Computed values

gray antimony (Sb), +1% biaxial strain in the (10-10) plane by DFT-PBEsol → volume 30 Å³/atom [measured: unstrained Sb (R-3m): volume 29.99 Å³/atom (78 K, diffraction)]
trigonal YScN₂ (P3m1) by PET-OMAD-S (machine-learned potential) (remark: without LO-TO splitting) → highest zone-center phonon 550 cm-1
trigonal WMoGe (P3m1) by DFT (LDA) (remark: doubtful) → density of states within about 0.2 eV of the Fermi level 0.696 states/eV per atom
delafossite AgInO₂ (R3̄m), +1.2% biaxial strain in the (0001) plane by AM05 → energy relative to the unstrained cell 2.429 meV/atom, mean in-plane stress, positive in tension 2.096 GPa
tetragonal ordered Sn₀.₅Si₀.₅O₂ (I4̄) by DFT-r2SCAN → volume 18 Å³/atom
hexagonal RhRu₃ (P6̄m2) by MACE-MPA-0 (machine-learned potential) → elastic constant C44 161.2 GPa, Poisson's ratio (Hill average) 0.261, longitudinal speed of sound in a polycrystal 6.992 km/s, transverse speed of sound in a polycrystal 3.979 km/s, elastic Debye temperature 547.5 K
anatase TiO₂ by DFT-PBEsol → shear modulus (Hill average) 57.62 GPa, Young's modulus (Hill average) 157.0 GPa, elastic constant C11 357.6 GPa, elastic constant C12 153.0 GPa, elastic constant C13 148.7 GPa, elastic constant C33 192.4 GPa [measured: TiO2 (rutile, P42/mnm): Young's modulus 290 GPa; TiO2 (tetragonal): shear modulus 113 GPa (293 K, polycrystal average from single-crystal data)]
GeSi3 (P-4m2), +2.4% biaxial strain in the (110) plane by DFT-r2SCAN → computed smallest direct gap 0.811 eV
hexagonal AgBaAs (P6̄m2) by MS2 → formation energy -0.8 eV/atom
rock-salt LiBr (Fm-3m) by DFT-r2SCAN → hole mass (harmonic mean over directions) 0.917 m_e
tetragonal ordered KBr₀.₅Cl₀.₅ (P4/mmm) by r2SCAN+D3(BJ) (remark: doubtful: it includes the strain energy of another functional's geometry) → energy of mixing from KCl and KBr in the Fm-3m structure 10.34 meV/atom
cubic TiCl₂ (Fm3̄m) by rSCAN → largest spin moment on one atom 1.663 μB
tetragonal Ga₂AlAs₃ (I4̄m2), on the lattice of Ga2AlP3 by rSCAN → computed smallest direct gap 1.807 eV
orthorhombic OsC₂ (Immm), on the lattice of OsB2 by DFT (LDA) → density of states within about 0.4 eV of the Fermi level 0.326 states/eV per atom
zinc-blende BP (F4̄3m) by LDA (VWN) → hole mass (harmonic mean over directions) 0.281 m_e
cristobalite-type BAsO₄ (I4̄), at 6 GPa by PET-OMat-S (machine-learned potential) → volume 11 Å³/atom [measured: BAsO4 (I-4) at ambient pressure: volume 11.26 Å³/atom (diffraction)]
tetragonal GeSi₅ (I4̄m2) by DFT-PBEsol → bulk modulus 90 GPa
tetragonal ordered ZnS₀.₅Te₀.₅ (P4̄m2) by Stillinger-Weber (force field) → volume 24 Å³/atom
cubic BaSnO₃ by DFT-PBEsol → lattice constant a 4.128 Å, density 7.178 g/cm³, mean distance to the nearest neighbour 2.235 Å, shortest distance from O to its first shell of neighbours 2.064 Å, longest distance from O to its first shell of neighbours 2.064 Å [measured: a = 4.116 Å (cubic perovskite), density 7.24 g/cm³]
WC-type TaN by SCAN → volume 11 Å³/atom [measured: volume 10.78 Å³/atom (diffraction)]
orthorhombic ordered Sr₀.₅Ca₀.₅Fe₂As₂ (Cmmm) by DFT (LDA) → longitudinal speed of sound in a polycrystal 5.099 km/s, transverse speed of sound in a polycrystal 2.972 km/s, elastic Debye temperature 389.3 K
tetragonal LiHF₂ (I4/mcm) by DFT-PBEsol → volume 8 Å³/atom
hexagonal BeTaSi (P6₃/mmc) by PET-OMAD-S (machine-learned potential) → bulk modulus 170 GPa
PtRh (I41/amd) by DFT-PBEsol → density 17.35 g/cm³, mean distance to the nearest neighbour 2.720 Å, lattice constant a 3.846 Å, lattice constant c 7.709 Å, mean distance from the Rh site to its 12 nearest neighbours 2.722 Å
bromellite (BeO) by DFT (LDA) → computed smallest direct gap 8.043 eV [measured: band gap 10.59 eV (ground-state structure, not zinc-blende)]
rhombohedral ordered Cd₀.₅Zn₀.₅S (R3m) by DFT-PBE → computed band gap 1.4 eV
tetragonal GaAl₂BN₄ (I4̄2m), +0.8% biaxial strain in the (100) plane by DFT (LDA) → electron effective mass 0.38 m_e
trigonal BaMg₂P₂ (P3̄m1), on the lattice of BaCd2P2 by DFT-PBEsol → computed smallest direct gap 1.691 eV
BaGaGeH (P3m1) by GLLB-SC → computed band gap 0.7 eV
IrCuAl4 (I422) by DFT-PBE → density of states within about 0.2 eV of the Fermi level 0.361 states/eV per atom
wurtzite AlN, +2.4% uniaxial strain along [1-100] by DFT-PBE → volume 11 Å³/atom [measured: unstrained AlN (P63mc): volume 10.43 Å³/atom (diffraction)]
ScInN2 (P-4m2), +2.4% uniaxial strain along [001], other dimensions held by DFT-PBEsol → mean distance to the nearest neighbour 2.123 Å, shortest distance from N to its first shell of neighbours 2.104 Å, longest distance from N to its first shell of neighbours 2.179 Å